DFT results

| Crystal | Space group | System | measured | Theory | Remark | Theoretical smallest direct gap [eV] |
|---|---|---|---|---|---|---|
| ordered Mg0.5Cd0.5O | R-3m | +1.6% biaxial strain in the (0001) plane | - | HSE06 hybrid DFT | - | 3.326 |
| ordered Mg0.75Zn0.25O | Pmmm | +2.4% biaxial strain in the (001) plane, other dimensions held | - | r2SCAN+D3(BJ) | - | 3.965 |
| Rb2LaScS4 | P-3m1 | - | - | DFT (PBEsol) | - | 2.338 |
| V4Rh4Ga2BiSb | I-4 | - | - | TASK | - | 0.559 |
| VRhSn | F-43m | - | - | HSE06 hybrid DFT | - | 1.685 |
| ordered In0.5Ga0.25Al0.25N | R3m | - | - | r2SCAN meta-GGA | - | 0.864 |
| MgGeO3 | Pmma | - | MgGeO3 (Pbca): optical gap = 5.68 eV (polycrystal, 295 K, diffuse reflectance) | r2SCAN+D3(BJ) | - | 3.139 |
| BaGeF6 | R-3m | - | - | DFT (PBEsol) | - | 5.797 |
| Ba2YAg5S6 | C2/m | +0.5% biaxial strain in the (010) plane | - | GAM | - | 1.768 |
| CaNiF6 | R-3 | - | - | DFT (PBEsol) | - | 1.538 |
| In6As5Sb | P-4m2 | - | - | HSE06 hybrid DFT | - | 0.192 |
| InGa2P2Sb | Imm2 | - | - | PBEsol+D3(BJ) | doubtful: the gap is so narrow that the bands may be crossed or inverted | 0.050 |
| ClF | P2_1/c | - | - | HSE06+D3 | - | 4.400 |
| Mg2CdO3 | P-3m1 | - | - | HSE06 hybrid DFT | - | 3.803 |
| Rb4AuI2Cl | P2/m | on the lattice of Cs4AuI2Cl | - | r2SCAN meta-GGA | - | 3.658 |
| LaInSe2 | R-3m | on the lattice of YInSe2 | - | M06-SX | - | 1.323 |
| BaO | F-43m | - | BaO (NaCl type, Fm-3m): smallest direct gap = 3.98 eV (single crystal, 2 K, direct gap at X point) | mBJ | - | 5.639 |
| Ca3As2 | P-3m1 | - | - | TASK | - | 2.587 |
| trigonal AgC2N3 | - | - | - | r2SCAN meta-GGA | - | 3.724 |
| BaAl2O4 | C2 | - | BaAl2O4 (P63): optical gap = 6.5 eV (roughly, at 10 K, by ultraviolet excitation spectroscopy, on a powder) | HISS | - | 6.632 |
| LiSrAs | P-6m2 | on the lattice of LiSrP | - | CAM-B3LYP | - | 4.317 |
| Ba2CaWO6 | C2/m | +2% uniaxial strain along [001] | unstrained Ba2CaWO6 (I4/m): band gap = 3.6 eV (powder, diffuse reflectance) | HSE06 hybrid DFT | - | 4.345 |
| MgCN2 | R-3m | at 4 GPa | - | DFT (PBEsol) | - | 4.614 |
| NaCaLaF6 | P3 | - | - | r2SCAN meta-GGA | - | 7.457 |